CdCu2Te4Ti (I-42m) (+1% uniaxial strain along [110], other dimensions held) was studied in PBEsol (remark: doubtful: the gap is so narrow that the bands may be inverted), where its electron effective mass equals 0.71 m_e. Within PET-MAD-S 1.6 (machine-learned potential), gray antimony (Sb) (+0.75% biaxial strain in the (0001) plane) is found to have a strain energy of 0.799 meV per atom and a mean in-plane stress σ∥ (positive = tensile) of 0.562 GPa. Within LDA, Mg2O6SiTi (R3) is found to have an electron effective mass of 2.03 m_e. Within PBE+D3(BJ), wurtzite CdSe (P63mc) (-1.6% biaxial strain in the (11-20) plane) is found to have a strain energy of 2.755 meV per atom and a mean in-plane stress σ∥ (positive = tensile) of -0.927 GPa. Within PBE, Nb2P3Ta (Immm) is found to have an E_f of -0.58 eV/atom. Within TPSS, Al4As3Sb (P-43m) is found to have an elastic stiffness coefficient c44 of 48.25 GPa, a ν_VRH of 0.258, a Vickers hardness (empirical model) of 5.651 GPa, a longitudinal sound velocity vl (polycrystalline) of 5.491 km s⁻¹, a polycrystalline transverse sound velocity of 3.138 km s⁻¹ and an elastic-constant Debye temperature TD of 355.9 K. Within RPBE, O4SiSn (P21) (+3.6% shear strain between [100] and [010]) is found to have an electron effective mass of 0.58 m_e. Within r2SCAN, La4O9Y2 (C2/m) (-0.75% biaxial strain in the (100) plane) is found to have a V/N of 15.3 Å3/atom. CaO6Sn2Sr (P4/mmm) was studied in PBEsol+U, where its calculated minimum direct band gap equals 1.159 eV. Mo2ReS8W (P3m1) was studied in LDA, where its magnetic moment equals 0.00 Bohr magnetons per atom. baddeleyite-type hafnium(IV) oxide (+2.4% uniaxial strain along [010], other dimensions held) was studied in r2SCAN, where its harmonic mean of the directional hole effective masses equals 2.645 m_e. In2O9Si3 (P63/mcm) was studied in LDA, where its electron effective mass equals 0.38 m_e. In experiments on PbSe (Fm-3m), the volume is 28.67 Å³/atom (298 K, diffraction). Within rVV10, lead monoselenide (Cmcm) is found to have a V/N of 29.3 Å3/atom. Within MACE-MPA-0 (machine-learned potential), V4Ni4GaSi3 (P-43m) (remark: without LO-TO splitting) is found to have a highest Γ-point phonon frequency of 329 cm⁻¹. Within PBEsol, AlGaP2 (P-4m2) is found to have a V/N of 20.3 Å3/atom. Si5Sn (Imm2) (-3% biaxial strain in the (001) plane, other dimensions held) was studied in PET-OMAD-S (machine-learned potential), where its lowest optical phonon frequency at Γ (imaginary shown as negative) equals 70.69 cm⁻¹. Al3AsB2N6 (P3m1) (at 6 GPa) was studied in LDA, where its calculated electronic band gap equals 0.00 eV. As measured, unstrained CsI (Pm-3m) has a volume of 47.62 Å³/atom (diffraction). NaCl-type caesium iodide (-3% biaxial strain in the (001) plane) was studied in PBEsol, where its V/N equals 52.9 Å3/atom. TiNbRu2 (P4/mmm) was studied in PBE, where its lowest optical phonon frequency at Γ (imaginary shown as negative) equals 132.9 cm⁻¹. ReSSe (P-3m1) (+1% biaxial strain in the (0001) plane) was studied in PBE+D3(BJ), where its V/N equals 18.1 Å3/atom. In experiments on CrN (Fm-3m), the ordered moment is 2.4 μB (for Cr, in the orthorhombic phase below the Néel point, by neutron diffraction). In experiments on CrN (Fm-3m), the Poisson's ratio is 0.22 (film). rock-salt CrN (Fm-3m) was studied in PBE (remark: not the ground state), where its elastic stiffness coefficient c12 equals 113.4 GPa, its elastic stiffness coefficient c44 equals 89.01 GPa, its largest on-site spin moment equals 2.414 Bohr magnetons, its ν_VRH equals 0.279, its longitudinal sound velocity vl (polycrystalline) equals 7.407 km s⁻¹ and its polycrystalline transverse sound velocity equals 4.100 km s⁻¹. Within rSCAN, Zr4AlGe (P-6m2) (on the lattice of Zr4AlPb) is found to have a density of electronic states g(E) within roughly 0.2 eV on either side of the Fermi level of 0.812 states/eV per atom. Sc2InGaN4 (Pmm2) (+1% biaxial strain in the (001) plane, other dimensions held) was studied in PBE, where its harmonic mean of the directional hole effective masses equals 0.621 m_e, its strain energy equals 3.040 meV per atom and its mean in-plane stress σ∥ (positive = tensile) equals 4.388 GPa. Al3As2InP2 (R3m) (-0.75% biaxial strain in the (0001) plane) was studied in PBEsol, where its electron effective mass equals 0.33 m_e.